{"formula": "β-divanadium nitride", "case": "-1% uniaxial strain parallel to [11-20]", "xc": "PET-OMAD-S (machine-learned potential)", "cell volume per atom [Å^3/atom]": 10.1}
{"formula": "cubic cesium cadmium bromide", "case": "using the CsGeBr3 cell parameters", "observed": "unstrained CsCdBr3 (P63/mmc): optical gap 4.1 eV (experimental value quoted from earlier work)", "xc": "HSE06 hybrid DFT", "calculated band gap [eV]": 1.90}
{"formula": "BaCoSO", "sg": "Cmcm", "case": "+0.75% uniaxial strain along [010]", "observed": "unstrained BaCoSO (Cmcm): band gap 1.3 eV (single crystal, 295 K, optical conductivity from reflectance)", "xc": "GGA-PBEsol", "calculated band gap [eV]": 0.00}
{"formula": "CsTlF3", "sg": "Fm-3m, no. 225", "case": "biaxial ε∥ = -0.8%, (110) plane", "xc": "GGA-PBE", "ΔE vs. the undeformed cell [meV/atom]": 0.310, "mean in-plane stress (negative in compression) [GPa]": -0.340}
{"formula": "HfTiO4", "sg": "P21/m", "case": "+1.2% biaxial strain in the (010) plane", "xc": "GGA-PBE", "cell volume per atom [Å^3/atom]": 12.1}
{"formula": "Na2HCl", "sg": "R-3m, no. 166", "case": "biaxial ε∥ = +1%, (10-10) plane", "xc": "GGA-PBE", "static dielectric constant": 10.9}
{"formula": "Cd3PBi", "sg": "Cmme, no. 67", "case": "at 2 GPa", "xc": "PW91", "calculated band gap [eV]": 0.00}
{"formula": "SiGe", "sg": "P63/mmc, no. 194", "xc": "GGA-PBEsol", "remark": "doubtful", "electronic density of states at the Fermi level N(EF) [states/eV per atom]": 0.353}
{"formula": "thortveitite-type yttrium disilicate", "observed": "volume 12.91 Å³/atom (100 K, diffraction)", "xc": "MACE-MPA-0 (machine-learned potential)", "cell volume per atom [Å^3/atom]": 13.5}
{"formula": "FeSi-type osmium monosilicide", "sg": "P213, no. 198", "case": "biaxial ε∥ = -1%, (111) plane", "observed": "unstrained OsSi (P213): band gap 0.34 eV (direct)", "xc": "GGA-PBE", "calculated band gap [eV]": 0.49}
{"formula": "dyscrasite (Ag3Sb)", "sg": "Pmm2, no. 25", "case": "-1% uniaxial strain parallel to [001]", "xc": "r2SCAN meta-GGA", "electronic density of states near the Fermi level (within about 0.2 eV) [states/eV per atom]": 0.276, "⟨vF⟩ [10⁵ m/s]": 9.531, "ΔE vs. the undeformed cell [meV/atom]": 0.269, "uniaxial normal stress (compression negative) [GPa]": -0.452}
{"formula": "TiWN2", "sg": "R-3m, no. 166", "case": "at 1.5 GPa", "xc": "GGA-PBE", "a-axis lattice constant [Å]": 3.003, "c [Å]": 15.17, "density [g/cc]": 10.93, "average nearest-neighbor distance [Å]": 2.129, "distance from nitrogen to the closest atom in its first coordination shell [Å]": 2.112, "longest center-to-vertex distance in the N coordination polyhedron [Å]": 2.180}
{"formula": "YTaO4 (yttrium tantalate)", "sg": "P-4m2, no. 115", "case": "at 4.5 GPa", "observed": "YTaO4 (phase not stated) at ambient pressure: density 7.5 g/cm³ (Nb-activated phosphor)", "xc": "GGA-PBEsol", "a-axis lattice constant [Å]": 3.535, "c [Å]": 5.276, "density [g/cc]": 8.406, "average nearest-neighbor distance [Å]": 2.095, "average of the 4 shortest interatomic distances from the Y site [Å]": 2.167}
{"formula": "WSSe", "case": "sheet, on the lattice of PtSSe", "xc": "HSE03", "calculated band gap [eV]": 0.00}
{"formula": "WMo3S6Se2", "sg": "Cm, no. 8", "xc": "GFN1-xTB (tight binding)", "remark": "doubtful: it relaxed to a cell whose proportions differ from the given one's by over 8%", "calculated band gap [eV]": 1.08}
{"formula": "GeSb2S4", "sg": "I-4m2, no. 119", "xc": "RPBE", "cell volume per atom [Å^3/atom]": 24.8}